Calculated properties

tetragonal Na₂FeOS in P4/mmm, #123 by DFT-r2SCAN → largest atomic moment 3.01 μB, magnetisation 0.00 T
rhombohedral Pb(OH)₃ in R3, #146 by r2SCAN+rVV10 → energy of formation -1.06 eV/atom
Tl2HgTe4 in I-42d by r2SCAN+rVV10 → states at Fermi level 0.022 per eV per atom
orthorhombic YbNiH₅ in Immm, #71 by DFT-r2SCAN → energy of formation -0.39 eV/atom
monoclinic LiCo₂O₄ in P2/m, #10 by r2SCAN+U+rVV10 → energy of formation -1.34 eV/atom
SrLaSi4 in I-4m2 by DFT-r2SCAN → net moment 0.00 μB/atom
double perovskite Ca₂FeMoO₆ by DFT-PBE → net moment 0.40 μB/atom; vs experimental value: saturation moment per atom 0.37 μB (monoclinic double perovskite, ceramic, SQUID magnetometry)
cubic K₃SbS₄ in I-43m, #217 by HSEsol → volume 28.4 Å³/atom; vs experimental value: K3SbS4 (Cmc21): volume 29.12 Å³/atom (diffraction)